Simulation summary

hybrid DFT (HSE06) run on Ba24BiO60Sc23 (Pm, No. 6) finished: theoretical band gap Eg = 3.65 eV
an optimally tuned hybrid with spin-orbit coupling run on AlCu2InS3Se (P1, No. 1) finished: theoretical band gap Eg = 2.18 eV
HSEsol run on Al2CS (I-42d, No. 122) finished: theoretical band gap Eg = 2.42 eV
DFT (r2SCAN) run on PaPt3 (P63/mmc) finished: theoretical band gap Eg = 0.00 eV
DD-RSH-CAM run on NaMg30AlO32 (P4/mmm) finished: theoretical band gap Eg = 8.54 eV
r2SCAN+U run on Mn9O16Zn3 (P-4m2, No. 115) finished: theoretical band gap Eg = 1.37 eV
hybrid DFT (HSE06) run on CuGaSeTe (Cc, No. 9) finished: theoretical band gap Eg = 1.29 eV; vs lab value: CuGaSeTe (I-42d): band gap 1.5 eV (film, optical transmittance and reflectance)
DD-r2SCANH with spin-orbit coupling run on Mg4ZnO5 (C2/m) finished: theoretical band gap Eg = 7.20 eV
vdW-DF-cx run on ilmenite-type TlSbO3 (R-3) finished: theoretical band gap Eg = 2.42 eV
hybrid DFT (HSE06) run on Ba2MnSe3 (Pnma, No. 62) finished: theoretical band gap Eg = 2.53 eV
DFT (r2SCAN) run on S3Y4 (Cmmm, No. 65) finished: theoretical band gap Eg = 0.00 eV
evGW0 run on BeCdSe2 (Pna21, No. 33) finished: theoretical band gap Eg = 3.38 eV
hybrid DFT (HSE06) run on O9Pr3Re2 (P-1, No. 2) (remark: 4f levels left out) finished: theoretical band gap Eg = 1.15 eV
HSE06+D3 run on NaBiTe2 (R-3m) finished: theoretical band gap Eg = 1.68 eV
hybrid DFT (HSE06) run on Al2MgS4 (R-3m, No. 166) finished: theoretical band gap Eg = 3.00 eV; vs lab value: Al2MgS4 (Pnma): band gap 4.33 eV (single crystal, 13 K, optical absorption)
DFT-PBEsol run on HfTa63N64 (Fm-3m) finished: theoretical band gap Eg = 0.00 eV
hybrid DFT (HSE06) run on marcasite LiO2 finished: theoretical band gap Eg = 2.25 eV
hybrid DFT (HSE06) run on CaNbO4 (P21/c, No. 14) finished: theoretical band gap Eg = 4.22 eV
hybrid DFT (HSE06) run on Cu8Ga7O16Ru (P1, No. 1) finished: theoretical band gap Eg = 0.95 eV
hybrid DFT (HSE06) run on orthorhombic HfO3Sr (Pnma, No. 62) finished: theoretical band gap Eg = 5.86 eV; vs lab value: HfO3Sr (Pnma): band gap 6.1 eV (film, spectroscopic ellipsometry)
hybrid DFT (HSE06) run on CaN2Zr (I41/amd, No. 141) finished: theoretical band gap Eg = 0.94 eV
r2SCANh run on HgGa4Sb4Te (R3m) finished: theoretical band gap Eg = 0.60 eV
B3LYP run on Ba7PdW8O32 (P1) finished: theoretical band gap Eg = 3.68 eV
DFT (r2SCAN) run on Al5Cu5Y2 (Pmmm, No. 47) finished: theoretical band gap Eg = 0.00 eV